Formula & Symmetry & System & lab value & Method & Remark & Result \\
\hline
CdZnTe2 & P3m1 & - & - & HSE06@PBE & - & theoretical band gap 1.65 eV \\
Co2SSe & P4mm & - & - & rev-vdW-DF2 & - & theoretical band gap 0.00 eV \\
Zr6NiZn & Pm-3 & uniaxial strain ε = +1.6% along [111] & - & PBEsol & - & lattice constant a 5.378 Å; density 7.171 g/cm³; mean distance to the nearest neighbour 2.732 Å; shortest distance from Zn to its first shell of neighbours 2.994 Å; longest distance from Zn to its first shell of neighbours 3.036 Å; mean transverse strain -0.683 % \\
Mo2NbGe6 & C222 & - & - & PBE+SOC & - & density of states within about 0.2 eV of the Fermi level 0.402 states/eV per atom \\
InGa3AlAs5 & C2 & C2 ordering, 40% unlike pairs & - & MACE-MPA-0 (machine-learned potential) & - & energy relative to the Imm2 order with 40% unlike pairs 1.106 meV/atom \\
ScCoP & Pnma & - & a = 6.268, b = 3.75, c = 7.05 Å (X-ray diffraction, on the paper's own axes) & PBE & - & lattice constant a 6.270 Å; lattice constant b 3.750 Å; lattice constant c 6.999 Å \\
KCrSe2 & R-3m & - & - & PBEsol & - & largest spin moment on one atom 2.859 μB \\
VWN2 & Pmn21 & +4.5% equibiaxial strain in (001) & - & r2SCAN & - & longest distance from V to its first shell of neighbours 2.031 Å; strain normal to the (001) plane -4.790 % \\
CdCuSn2O6 & R3 & - & - & MACE-MPA-0 (machine-learned potential) & - & elastic constant C11 218.4 GPa; elastic constant C12 139.9 GPa; elastic constant C13 80.30 GPa; elastic constant C33 153.4 GPa; elastic constant C44 -12.84 GPa \\
SnSi2O6 & C2/c & -1% equibiaxial strain in (100) & - & PBEsol & - & lowest optical phonon at the zone centre (negative if imaginary) 109.5 cm⁻¹; mean electronic relative permittivity 3.109; long-wavelength refractive index (mean over directions) 1.763 \\
sodium bifluoride & R-3m & - & highest zone-centre phonon 1500 cm⁻¹ (A2u, HF2 asymmetric stretch, broad band, vibrational and neutron spectroscopy) & optB86b-vdW & without LO-TO splitting & highest zone-center phonon frequency 1579 cm-1 \\
cubic cesium lead bromide & - & - & - & PBEsol+D3 & - & mean electron effective mass 0.17 m_e \\
Sn3Ge5 & Cm & applied [010]–[100] shear of +6.75% & - & PBE & - & theoretical band gap 0.00 eV \\
SnGeSe4 & - & sheet & - & PBEsol & - & ionization energy 5.80 eV \\
RuSi & P-6m2 & - & - & PBE & - & volume 13.6 Å³/atom \\
ZrTa3Si4 & Pmm2 & - & - & rev-vdW-DF2 & doubtful: it includes the strain energy of another functional's geometry & formation energy -0.27 eV/atom \\
Zn2CrGe2 & Imm2 & - & - & WC & doubtful: it includes the strain energy of another functional's geometry & formation energy 0.22 eV/atom \\
InSc4N5 & I4/m & - & - & PBEsol & without LO-TO splitting & highest zone-center phonon frequency 549 cm-1 \\
Co4SnP & P-6m2 & - & - & SevenNet-0 (machine-learned potential) & - & volume 12.2 Å³/atom \\
CuCl & P4/nmm & - & CuCl (F-43m): band gap 3.5 eV (direct) & HSE06 & - & theoretical smallest direct gap 1.757 eV \\
zinc silicon nitride & P3m1 & - & - & GW (G0W0@PBE) & - & theoretical smallest direct gap 1.973 eV \\
Nb2Se3Te & - & 2D slab & - & PBEsol & - & density of states within about 0.2 eV of the Fermi level 0.846 states/eV per atom \\
CaNiGeH & P4/nmm & - & a = 4.004, c = 7.765 Å (diffraction) & PBEsol & - & lattice constant a 3.948 Å; lattice constant c 7.561 Å; density 4.859 g/cm³; mean distance to the nearest neighbour 2.303 Å; shortest distance from H to its first shell of neighbours 2.283 Å; longest distance from H to its first shell of neighbours 2.283 Å \\
ZnAuAlO4 & R3m & - & - & MACE-MPA-0 (machine-learned potential) & without LO-TO splitting & highest zone-center phonon frequency 530 cm-1 \\